DFT results

* monoclinic Hf2PtS2Se4 (No. 8): r2SCAN+D3(BJ) lattice constant a 13.80 Å, lattice constant b 3.679 Å, lattice constant c 8.615 Å, density 7.412 g/cm³, mean distance to the nearest neighbour 2.513 Å, β of the conventional cell 107.3 °
* rocksalt ScSe (No. 225), -3% biaxial strain parallel to (111): r2SCAN meta-GGA lattice constant a 5.429 Å, density 5.158 g/cm³, mean distance to the nearest neighbour 2.715 Å, shortest distance from Sc to its first shell of neighbours 2.715 Å, longest distance from Sc to its first shell of neighbours 2.715 Å, strain normal to the (111) plane 3.656 %; vs measured: unstrained ScSe (NaCl type, Fm-3m): a = 5.398 Å (298 K)
* tetragonal MgPt6Ga (No. 123): DFT (PBEsol) lattice constant a 3.901 Å, lattice constant c 7.796 Å, density 17.70 g/cm³, mean distance to the nearest neighbour 2.746 Å
* orthorhombic SbSeI (No. 62), +2.25% biaxial strain parallel to (001): r2SCAN+D3(BJ) lattice constant a 9.035 Å, lattice constant b 4.232 Å, lattice constant c 10.32 Å, density 5.513 g/cm³, mean distance to the nearest neighbour 2.787 Å, shortest distance from Se to its first shell of neighbours 2.612 Å; vs measured: SbSeI (Pnma): a = 8.708, b = 4.131, c = 10.422 Å (on the paper's own axes); unstrained SbSeI (Pnma): density = 5.8 g/cm³ (single crystal)
* trigonal LaRuSbO6 (No. 149): DFT (PBEsol) lattice constant a 5.274 Å, lattice constant c 5.127 Å, density 6.154 g/cm³, mean distance to the nearest neighbour 2.036 Å
* Cu3Au-type PtCu3: DFT (PBEsol) lattice constant a 3.668 Å, density 12.97 g/cm³, mean distance to the nearest neighbour 2.594 Å; vs measured: a = 3.717 Å (cubic)
* trigonal BaLaPd2P2 (No. 164): r2SCAN meta-GGA lattice constant a 4.243 Å, lattice constant c 8.756 Å, density 6.702 g/cm³, mean distance to the nearest neighbour 2.722 Å, shortest distance from Ba to its first shell of neighbours 3.378 Å, longest distance from Ba to its first shell of neighbours 3.423 Å
* monoclinic PdCrSe4 (No. 10), nonmagnetic calculation: rev-vdW-DF2 lattice constant a 5.365 Å, lattice constant b 3.416 Å, lattice constant c 6.450 Å, density 6.674 g/cm³, mean distance to the nearest neighbour 2.443 Å
* monoclinic Ag10AlCd (No. 12), -0.75% biaxial strain parallel to (010): r2SCAN meta-GGA lattice constant a 9.590 Å, lattice constant b 8.835 Å, lattice constant c 4.960 Å, density 9.794 g/cm³, mean distance to the nearest neighbour 2.850 Å, shortest distance from Cd to its first shell of neighbours 2.904 Å
* tetragonal GdMnRuGe2 (No. 119): DFT (PBEsol) lattice constant a 4.007 Å, lattice constant c 10.58 Å, density 8.963 g/cm³, mean distance to the nearest neighbour 2.566 Å, shortest distance from Gd to its first shell of neighbours 3.104 Å, longest distance from Gd to its first shell of neighbours 3.318 Å
* orthorhombic La4PtSe3 (No. 65), -0.5% uniaxial deformation along [010]: r2SCAN meta-GGA lattice constant a 8.727 Å, lattice constant b 12.35 Å, lattice constant c 4.240 Å, density 7.179 g/cm³, mean distance to the nearest neighbour 3.007 Å, shortest distance from Se to its first shell of neighbours 3.042 Å
* FeCo3 (Pmmn), at 7.5 GPa: DFT (PBEsol) lattice constant a 3.902 Å, lattice constant b 4.831 Å, lattice constant c 8.418 Å, density 9.739 g/cm³, mean distance to the nearest neighbour 2.395 Å, shortest distance from Co to its first shell of neighbours 2.394 Å
* orthorhombic Sn2S2TeSe (No. 26): r2SCAN+D3(BJ) lattice constant a 3.825 Å, lattice constant b 6.567 Å, lattice constant c 12.66 Å, density 5.308 g/cm³, mean distance to the nearest neighbour 2.658 Å
* orthorhombic In5AlP5Sb (No. 25), -2% uniaxial deformation along [100]: r2SCAN meta-GGA lattice constant a 4.114 Å, lattice constant b 4.199 Å, lattice constant c 17.98 Å, density 4.692 g/cm³, mean distance to the nearest neighbour 2.534 Å, shortest distance from Al to its first shell of neighbours 2.409 Å
* monoclinic Cu2ZnSiS4 (No. 7), -0.5% uniaxial deformation along [100]: HSE06 hybrid DFT lattice constant a 6.113 Å, lattice constant b 6.420 Å, lattice constant c 9.640 Å, density 3.957 g/cm³, mean distance to the nearest neighbour 2.203 Å, shortest distance from Cu to its first shell of neighbours 2.305 Å; vs measured: Cu2ZnSiS4 (Pc): a = 6.134 Å (synchrotron powder X-ray diffraction, on the paper's own axes); unstrained Cu2ZnSiS4 (orthorhombic wurtz-stannite, Pmn21): density = 3.97 g/cm³ (calculated from X-ray cell)
* trigonal CrIrGa (No. 156): r2SCAN meta-GGA lattice constant a 4.284 Å, lattice constant c 5.310 Å, density 12.35 g/cm³, mean distance to the nearest neighbour 2.573 Å
* tetragonal Ni3PdPt4Pb4 (No. 107), +1.5% biaxial strain parallel to (100): r2SCAN meta-GGA lattice constant a 5.628 Å, lattice constant c 13.54 Å, density 14.66 g/cm³, mean distance to the nearest neighbour 2.679 Å, shortest distance from Pb to its first shell of neighbours 2.733 Å, longest distance from Pb to its first shell of neighbours 3.084 Å
* trigonal BaScIrO6 (No. 149): r2SCAN meta-GGA lattice constant a 5.358 Å, lattice constant c 5.675 Å, density 5.537 g/cm³, mean distance to the nearest neighbour 2.017 Å
* hexagonal Sc2TiO (No. 194), +2% biaxial strain parallel to (0001): r2SCAN meta-GGA lattice constant a 3.192 Å, lattice constant c 15.02 Å, density 3.855 g/cm³, mean distance to the nearest neighbour 2.467 Å, shortest distance from O to its first shell of neighbours 2.275 Å, longest distance from O to its first shell of neighbours 2.275 Å
* monoclinic Zr2Nb2Ge3 (No. 12), +2.25% biaxial strain parallel to (001): r2SCAN meta-GGA lattice constant a 10.90 Å, lattice constant b 3.761 Å, lattice constant c 7.091 Å, density 7.297 g/cm³, mean distance to the nearest neighbour 2.699 Å, shortest distance from Ge to its first shell of neighbours 2.642 Å
* rhombohedral BaSrRhGe (No. 160), -1% biaxial strain parallel to (0001): r2SCAN meta-GGA lattice constant a 4.301 Å, lattice constant c 25.95 Å, density 4.800 g/cm³, mean distance to the nearest neighbour 2.873 Å, shortest distance from Ge to its first shell of neighbours 2.484 Å, longest distance from Ge to its first shell of neighbours 2.484 Å
* orthorhombic Zr3Co2Cu (No. 65): r2SCAN meta-GGA lattice constant a 4.525 Å, lattice constant b 13.51 Å, lattice constant c 3.195 Å, density 7.737 g/cm³, mean distance to the nearest neighbour 2.731 Å
* Sn3HfSSe7 (Cm), -0.5% uniaxial strain along [010]: r2SCAN+rVV10 lattice constant a 25.60 Å, lattice constant b 3.764 Å, lattice constant c 6.623 Å, density 6.003 g/cm³, mean distance to the nearest neighbour 2.660 Å, shortest distance from Sn to its first shell of neighbours 2.673 Å
* trigonal AuNi2InSn4 (No. 164), -1% biaxial strain parallel to (11-20): r2SCAN meta-GGA lattice constant a 4.217 Å, lattice constant c 10.52 Å, density 9.176 g/cm³, mean distance to the nearest neighbour 2.626 Å, shortest distance from In to its first shell of neighbours 2.633 Å, longest distance from In to its first shell of neighbours 2.633 Å
* monoclinic Ga2As2Se3Te3 (No. 10), +1% uniaxial deformation along [010]: r2SCAN meta-GGA lattice constant a 6.719 Å, lattice constant b 3.949 Å, lattice constant c 10.04 Å, density 5.800 g/cm³, mean distance to the nearest neighbour 2.670 Å, shortest distance from Te to its first shell of neighbours 2.714 Å
* orthorhombic VNiSi (No. 62), -2% biaxial strain parallel to (010): r2SCAN meta-GGA lattice constant a 5.856 Å, lattice constant b 3.579 Å, lattice constant c 6.748 Å, density 6.469 g/cm³, mean distance to the nearest neighbour 2.313 Å, shortest distance from Si to its first shell of neighbours 2.235 Å; vs measured: VNiSi (Pnma): a = 5.956 Å (powder, Guinier X-ray diffraction, on the paper's own axes)
* Ta8Nb3 (C2/m), -1% biaxial strain in the (001) plane: r2SCAN meta-GGA lattice constant a 15.38 Å, lattice constant b 4.616 Å, lattice constant c 5.552 Å, density 14.54 g/cm³, mean distance to the nearest neighbour 2.834 Å, shortest distance from Nb to its first shell of neighbours 2.827 Å
* orthorhombic FeCo6Ni2 (No. 71): r2SCAN meta-GGA (remark: doubtful: two programs disagree under PBEsol) lattice constant a 2.450 Å, mean distance to the nearest neighbour 2.430 Å
* orthorhombic Ta9Cu (No. 65), 4.5 GPa: r2SCAN meta-GGA lattice constant a 3.328 Å, lattice constant b 4.567 Å, lattice constant c 22.56 Å, density 16.39 g/cm³, mean distance to the nearest neighbour 2.764 Å, shortest distance from Ta to its first shell of neighbours 2.631 Å
* monoclinic C13H11Br2N2Sb (No. 8), 2 GPa: r2SCAN meta-GGA (remark: doubtful: two programs disagree under PBEsol) lattice constant a 7.447 Å, lattice constant b 16.41 Å, change in volume -15.16 %; vs measured: C13H11Br2N2Sb (Cm): a = 7.781, b = 16.546, c = 5.573 Å (single crystal, 120 K, single-crystal X-ray diffraction, on the paper's own axes)
* tetragonal V3Se (No. 121): r2SCAN meta-GGA lattice constant a 9.596 Å, lattice constant c 4.737 Å, density 7.060 g/cm³, mean distance to the nearest neighbour 2.432 Å, shortest distance from Se to its first shell of neighbours 2.452 Å, longest distance from Se to its first shell of neighbours 2.485 Å
* YBi2Cu3O6 (C2/m): r2SCAN meta-GGA lattice constant a 6.306 Å, lattice constant b 10.92 Å, lattice constant c 6.136 Å, density 6.638 g/cm³, mean distance to the nearest neighbour 1.949 Å, β of the conventional cell 110.1 °